Calculations on orthorhombic In$_{2}$O$_{9}$RhVZn$_{2}$ [No. 20] with hybrid DFT (HSE06) yield a theoretical band gap of 2.65 eV.
With r²SCANh, we obtain for monoclinic BaF$_{4}$OTi [No. 5] a theoretical band gap of 5.57 eV.
Calculations on hexagonal Ba$_{3}$MgS$_{3}$Te$_{2}$ [No. 176] with HSEsol yield a theoretical band gap of 0.78 eV.
With hybrid DFT (HSE06), we obtain for Y5Ni4AuSnSb4 [I-4] a theoretical band gap of 0.30 eV.
With hybrid DFT (HSE06), we obtain for HfTiSn2O6 [R3] a theoretical band gap of 2.79 eV.
Calculations on orthorhombic B$_{2}$Nb$_{3}$Ti$_{2}$ [No. 59] with DFT (r2SCAN) yield a theoretical band gap of 0.00 eV.
Calculations on AgAuZn2 [P21] with DFT (r2SCAN) yield a theoretical band gap of 0.00 eV.
With hybrid DFT (HSE06), we obtain for hexagonal Cr$_{2}$N$_{3}$Nb [No. 194] a theoretical band gap of 0.00 eV.
Calculations on tetragonal NaSe$_{2}$Zr [No. 141] with DFT (r2SCAN) yield a theoretical band gap of 0.00 eV.
With DFT (r2SCAN), we obtain for cubic BePtV$_{6}$ [No. 200] a theoretical band gap of 0.00 eV.
Calculations on tetragonal AsO$_{6}$SbZn [No. 102] with G0W0 with spin-orbit coupling yield a theoretical band gap of 2.94 eV.
With hybrid DFT (HSE06), we obtain for antiperovskite NSbSr$_{3}$ [No. 221] a theoretical band gap of 0.95 eV. When it is measured, the optical gap is 1.15 eV (at an unstated temperature, by diffuse reflectance, on a powder).
Calculations on rhombohedral Ag$_{6}$Hg$_{2}$Nb$_{6}$O$_{24}$TiZr [No. 146] with r²SCANh yield a theoretical band gap of 2.53 eV.
Calculations on hexagonal As$_{4}$BrPr$_{3}$Sr$_{2}$ [No. 194] with hybrid DFT (HSE06) (remark: 4f levels left out) yield a theoretical band gap of 0.23 eV.
With DFT (r2SCAN), we obtain for ScFe3Co4 [Im-3m] a theoretical band gap of 0.00 eV.
With hybrid DFT (HSE06), we obtain for Li3ScTi4Co2Ni3Ge5 [P1] a theoretical band gap of 1.22 eV.